orthorhombic LiAgSnBr<sub>4</sub> (Imma, #74) by r²SCAN+rVV10 -> average volume per atom 28.7 Å³ per atom
cubic Ba<sub>12</sub>Ag<sub>6</sub>Ga (Im-3, #204) by r2SCAN -> average volume per atom 41.8 Å³ per atom
orthorhombic La<sub>2</sub>Rh<sub>3</sub>Al<sub>9</sub> (Cmcm, #63) by r2SCAN -> average volume per atom 17.5 Å³ per atom
tetragonal CaAu<sub>4</sub>Al<sub>8</sub>Si (I4/mmm, #139) by r2SCAN -> average volume per atom 18.5 Å³ per atom
Ni3Zn (Cmmm) by r2SCAN -> average volume per atom 11.0 Å³ per atom
tetragonal Zr<sub>4</sub>RuIr<sub>3</sub> (I4/mmm, #139) by r2SCAN -> average volume per atom 17.8 Å³ per atom
rhombohedral La<sub>3</sub>Pt<sub>2</sub> (R-3, #148) by r2SCAN -> average volume per atom 27.9 Å³ per atom
cubic GaUF<sub>6</sub> (Fm-3m, #225) by r²SCAN+U -> average volume per atom 25.1 Å³ per atom
Ba5Rh2O9 (P321) by r2SCAN -> average volume per atom 16.4 Å³ per atom
BaCo6S8 (R-3) by r2SCAN -> average volume per atom 16.9 Å³ per atom
orthorhombic MoPd<sub>3</sub> (Pmmn, #59) by r2SCAN -> average volume per atom 14.8 Å³ per atom
cubic V<sub>2</sub>MnCo<sub>3</sub>Ga<sub>2</sub> (Pn-3m, #224) by r2SCAN -> average volume per atom 11.9 Å³ per atom
orthorhombic Na<sub>2</sub>NiRhF<sub>8</sub> (Cmmm, #65) by r²SCAN+U -> average volume per atom 13.1 Å³ per atom
rhombohedral CsPb<sub>2</sub>PuO<sub>6</sub> (R3, #146) by r2SCAN -> average volume per atom 20.1 Å³ per atom
monoclinic Ag(C<sub>8</sub>H<sub>6</sub>ON<sub>4</sub>S)(PF<sub>6</sub>) (Cm, #8) by r²SCAN+rVV10 -> average volume per atom 10.5 Å³ per atom; vs measured: volume = 11.28 Å³/atom (273 K, diffraction)
La2TiZnAs2O2 (P-4m2) by r2SCAN -> average volume per atom 19.3 Å³ per atom
AuCsBr2Cl6 (P1) by r²SCAN+rVV10 -> average volume per atom 31.0 Å³ per atom
monoclinic Li<sub>4</sub>InTaO<sub>6</sub> (C2, #5) by r2SCAN -> average volume per atom 9.9 Å³ per atom
cubic Nb<sub>6</sub>MnIn (Pm-3, #200) by r2SCAN -> average volume per atom 18.0 Å³ per atom
RuIr3Cu2B3 (Amm2) by r2SCAN -> average volume per atom 11.2 Å³ per atom
La2TiZnSb2O2 (P-4m2) by r2SCAN -> average volume per atom 21.7 Å³ per atom
orthorhombic ScNiRuAl (Pmmm, #47) by r2SCAN -> average volume per atom 14.2 Å³ per atom
tetragonal ordered Sr<sub>0.25</sub>Ca<sub>0.75</sub>Se (P4/mmm, #123) by r²SCAN+rVV10 -> average volume per atom 27.0 Å³ per atom
orthorhombic Pt<sub>6</sub>B (Fddd, #70) by r2SCAN -> average volume per atom 14.4 Å³ per atom
K2Mn(SO4)2·2H2O (P-1) by r²SCAN+U -> average volume per atom 11.8 Å³ per atom; vs measured: volume = 11.94 Å³/atom (diffraction)
monoclinic Tl<sub>2</sub>CeScSe<sub>4</sub> (P2/m, #10) by r²SCAN+rVV10 -> average volume per atom 28.3 Å³ per atom
tetragonal TaNi<sub>6</sub>In (P4/mmm, #123) by r2SCAN -> average volume per atom 12.3 Å³ per atom
orthorhombic ScZr<sub>2</sub>Cu<sub>3</sub> (Cmmm, #65) by r2SCAN -> average volume per atom 17.2 Å³ per atom
CuPt2B2 (I4/mmm) by r2SCAN -> average volume per atom 11.5 Å³ per atom
rhombohedral Na<sub>3</sub>Al(SO<sub>4</sub>)<sub>3</sub> (R-3, #148) by r2SCAN -> average volume per atom 11.9 Å³ per atom
trigonal AcH<sub>2</sub>At (P-3m1, #164) by r²SCAN+rVV10 -> average volume per atom 23.7 Å³ per atom
orthorhombic Ag<sub>2</sub>ZnAl (Pmm2, #25) by r2SCAN -> average volume per atom 16.0 Å³ per atom